[DFT-PBE] WMoTeS₃, nanosheet (remark: doubtful): ionization potential = 4.88 eV
[PBEsol+D3] bismuth antimonide (R3m), (112̄0) facet, 8.9 Å film: ionization potential = 4.42 eV
[DFT-HSE06] ordered Mo₀.₅W₀.₅S₂ (C2/m), nanosheet, 2 layers: ionization potential = 5.79 eV
[DFT-PBEsol] ordered Ga₀.₆Al₀.₄P (R3m), (112̄0) facet, 7.7 Å film: ionization potential = 5.52 eV
[DFT-HSE06] α-quartz GeO2 (P3221), (0001) surface, 5.8 Å film: ionization potential = 9.37 eV
[DFT-PBEsol] Y₂Sc₃N₅ (Immm), (010) facet, 9.3 Å film: ionization potential = 3.34 eV
[DFT-PBEsol] cubic silver oxide (Pn3̄m), (111) facet, 5.4 Å film: ionization potential = 5.40 eV
[DFT-PBEsol] rutile tin dioxide, (100) facet, 7.2 Å film: ionization potential = 8.00 eV [lab value: SnO2 (P42/mnm): ionisation energy 7.9 eV (valence band maximum relative to vacuum)]
[DFT-PBEsol] rock-salt PbS (Fm-3m), (001) surface, 17.5 Å film: ionization potential = 4.33 eV [lab value: PbS (Fm-3m): ionisation energy 5 eV (photoemission threshold)]
[rev-vdW-DF2] orthorhombic germanium monosulfide (Pnma), nanosheet, 5 layers: ionization potential = 5.06 eV [lab value: GeS (orthorhombic layered, Pnma): ionisation energy 5.74 eV (XPS)]
[DFT-r2SCAN] ordered Mg₀.₅Zn₀.₅Se (R3̄m), (101̄0) facet, 4.4 Å film: ionization potential = 4.58 eV
[DFT (LDA)] 1T-tin diselenide, nanosheet, 3 layers: ionization potential = 6.12 eV